Calculated properties

cassiterite (SnO2), biaxially strained by +0.75% in the (001) plane; PBEsol; cell length a: 4.811 angstrom; c-axis length: 3.204 angstrom; calculated density: 6.748 g/cc; average nearest-neighbor distance: 2.074 angstrom; shortest Sn–X distance (X in the first shell): 2.074 angstrom; maximum first-shell Sn–neighbour separation r_max: 2.085 angstrom; vs measured: unstrained SnO2 (cassiterite, P42/mnm): density = 6.8 g/cm³ (natural mineral, specific gravity); unstrained SnO2 (rutile, P42/mnm): a = 4.74, c = 3.19 Å
TiSb2 (titanium antimonide) (I4/mcm); PBEsol; cell length a: 6.638 angstrom; c-axis length: 5.707 angstrom; calculated density: 7.696 g/cc; average nearest-neighbor distance: 2.865 angstrom; vs measured: a = 6.666, c = 5.817 Å (CuAl2 type)
B2 RhSc; PBEsol; cell length a: 3.187 angstrom; calculated density: 7.583 g/cc; average nearest-neighbor distance: 2.760 angstrom; average distance between Rh and its 8 nearest neighbours: 2.760 angstrom; vs measured: a = 3.204 Å (CsCl type)
MoSi2-type Al2Os, biaxially strained by +0.5% in the (110) plane; PBEsol; cell length a: 3.160 angstrom; c-axis length: 8.329 angstrom; calculated density: 9.751 g/cc; average nearest-neighbor distance: 2.600 angstrom; shortest Os–X distance (X in the first shell): 2.600 angstrom; maximum first-shell Os–neighbour separation r_max: 3.160 angstrom; vs measured: unstrained Al2Os (MoSi2 type, I4/mmm): a = 3.162, c = 8.302 Å
anatase TiO2 (I41/amd); PBEsol; cell length a: 3.773 angstrom; c-axis length: 9.564 angstrom; calculated density: 3.896 g/cc; average nearest-neighbor distance: 1.930 angstrom; vs measured: a = 3.776, c = 9.486 Å (anatase), density = 3.9 g/cm³ (anatase)
rock-salt ScP; PBEsol; cell length a: 5.250 angstrom; calculated density: 3.486 g/cc; average nearest-neighbor distance: 2.625 angstrom; shortest P–X distance (X in the first shell): 2.625 angstrom; maximum first-shell P–neighbour separation r_max: 2.625 angstrom; vs measured: a = 5.309 Å (NaCl type, 298 K), density = 3.28 g/cm³ (X-ray)
NaTlO2 (sodium thallium oxide) (R-3m); PBEsol; cell length a: 3.367 angstrom; c-axis length: 16.49 angstrom; calculated density: 7.979 g/cc; average nearest-neighbor distance: 2.344 angstrom; vs measured: a = 3.35, c = 16.5 Å (α-NaFeO2 type)
rock-salt ZrN (Fm-3m), at 4 GPa; PBEsol; cell length a: 4.531 angstrom; calculated density: 7.516 g/cc; average nearest-neighbor distance: 2.265 angstrom; shortest N–X distance (X in the first shell): 2.265 angstrom; maximum first-shell N–neighbour separation r_max: 2.265 angstrom; ΔV/V: -1.431 %; vs measured: ZrN (Fm-3m) at ambient pressure: density = 7.4 g/cm³; ZrN (fcc, Fm-3m) at ambient pressure: a = 4.577 Å
MgZnO2 (magnesium zinc oxide) (R-3m), biaxially strained by +3% in the (0001) plane; PBEsol; cell length a: 3.096 angstrom; c-axis length: 14.35 angstrom; calculated density: 5.089 g/cc; average nearest-neighbor distance: 2.144 angstrom; shortest O–X distance (X in the first shell): 2.137 angstrom; maximum first-shell O–neighbour separation r_max: 2.165 angstrom
AlTi2N MAX phase, biaxially strained by -2% in the (0001) plane; PBEsol; cell length a: 2.906 angstrom; c-axis length: 13.70 angstrom; calculated density: 4.535 g/cc; average nearest-neighbor distance: 2.236 angstrom; shortest N–X distance (X in the first shell): 2.046 angstrom; maximum first-shell N–neighbour separation r_max: 2.046 angstrom; vs measured: unstrained AlTi2N (P63/mmc): a = 2.999, c = 13.65 Å; unstrained AlTi2N (hexagonal H phase, P63/mmc): density = 4.3 g/cm³ (calculated from lattice parameters)
AlB2-type VB2 (P6/mmm); PBEsol; cell length a: 2.982 angstrom; c-axis length: 2.985 angstrom; calculated density: 5.241 g/cc; average nearest-neighbor distance: 1.907 angstrom; average distance between V and its 12 nearest neighbours: 2.279 angstrom; vs measured: a = 2.998, c = 3.057 Å (AlB2 type), density = 5.05 g/cm³
β-AlLi; PBEsol; cell length a: 6.320 angstrom; calculated density: 1.785 g/cc; average nearest-neighbor distance: 2.736 angstrom; shortest Li–X distance (X in the first shell): 2.736 angstrom; maximum first-shell Li–neighbour separation r_max: 2.736 angstrom; vs measured: a = 6.369 Å (300 K), density = 1.725 g/cm³ (δ, cubic)
body-centered cubic Rb; PBEsol; cell length a: 5.573 angstrom; calculated density: 1.640 g/cc; average nearest-neighbor distance: 4.826 angstrom; d_min(Rb–any atom): 4.826 angstrom; vs measured: a = 5.71 Å, density = 1532 kg/m³ (bcc, 293 K)
cristobalite-type BPO4, under 8 GPa; PBEsol; cell length a: 4.122 angstrom; c-axis length: 6.651 angstrom; calculated density: 3.108 g/cc; average nearest-neighbor distance: 1.470 angstrom; shortest O–X distance (X in the first shell): 1.457 angstrom; maximum first-shell O–neighbour separation r_max: 1.535 angstrom; vs measured: BPO4 (I-4) at ambient pressure: a = 4.33 Å (powder, X-ray diffraction); BPO4 (tetragonal, I-4): density = 2.807 g/cm³ (X-ray density, hydrothermally grown)
InI (indium iodide) (Cmcm), under 2 GPa; PBEsol; cell length a: 4.640 angstrom; lattice constant b: 12.15 angstrom; c-axis length: 4.555 angstrom; calculated density: 6.251 g/cc; average nearest-neighbor distance: 3.158 angstrom; shortest I–X distance (X in the first shell): 3.158 angstrom; vs measured: InI (Cmcm): a = 4.763, b = 12.781, c = 4.909 Å (diffraction, on the paper's own axes); InI (Cmcm) at ambient pressure: density = 5.32 g/cm³
half-Heusler PdMgSb; PBEsol; cell length a: 6.267 angstrom; calculated density: 6.814 g/cc; average nearest-neighbor distance: 2.714 angstrom; vs measured: a = 6.283 Å (filled zincblende type)
α-Ti (P63/mmc), -2.4% biaxial strain in the (0001) plane; PBEsol; cell length a: 2.832 angstrom; c-axis length: 4.686 angstrom; calculated density: 4.883 g/cc; average nearest-neighbor distance: 2.832 angstrom; shortest Ti–X distance (X in the first shell): 2.832 angstrom; maximum first-shell Ti–neighbour separation r_max: 2.857 angstrom; vs measured: unstrained Ti (P63/mmc): a = 2.95, c = 4.72 Å, density = 4.5 g/cm³ (wire)
ScAu (Pm-3m); PBEsol; cell length a: 3.357 angstrom; calculated density: 10.61 g/cc; average nearest-neighbor distance: 2.908 angstrom; vs measured: a = 3.37 Å (diffraction)
hexagonal TiB2; PBEsol; cell length a: 3.017 angstrom; c-axis length: 3.185 angstrom; calculated density: 4.595 g/cc; average nearest-neighbor distance: 1.948 angstrom; shortest B–X distance (X in the first shell): 1.742 angstrom; maximum first-shell B–neighbour separation r_max: 1.742 angstrom; vs measured: a = 3.03, c = 3.229 Å (hexagonal), density = 4.5 g/cm³ (pore-free)
CsK2Sb (cesium potassium antimonide) (Fm-3m); r²SCAN; cell length a: 8.647 angstrom; calculated density: 3.420 g/cc; average nearest-neighbor distance: 3.744 angstrom; vs measured: a = 8.61 Å (DO3 type, cubic)
YScIn2N4 (yttrium scandium indium nitride) (P4mm); r²SCAN; cell length a: 3.339 angstrom; c-axis length: 9.279 angstrom; calculated density: 6.733 g/cc; average nearest-neighbor distance: 2.271 angstrom
anatase-type ZrO2; PBEsol; cell length a: 4.001 angstrom; c-axis length: 10.66 angstrom; calculated density: 4.796 g/cc; average nearest-neighbor distance: 2.067 angstrom; average distance between Zr and its 6 nearest neighbours: 2.093 angstrom; vs measured: ZrO2 (monoclinic, P21/c): density = 5.83 g/cm³
w-BN (P63mc), biaxially strained by +0.8% in the (11-20) plane; PBEsol; cell length a: 2.557 angstrom; c-axis length: 4.239 angstrom; calculated density: 3.452 g/cc; average nearest-neighbor distance: 1.563 angstrom; shortest B–X distance (X in the first shell): 1.563 angstrom; maximum first-shell B–neighbour separation r_max: 1.588 angstrom; vs measured: unstrained BN (wurtzite (B4), P63mc): a = 2.55, c = 4.215 Å (X-ray powder diffraction); unstrained BN (wurtzite, P63mc): density = 3.48 g/cm³ (300 K)
Ag-In compound Ag3In (P-3m1); PBEsol; cell length a: 2.992 angstrom; c-axis length: 9.391 angstrom; calculated density: 10.00 g/cc; average nearest-neighbor distance: 2.884 angstrom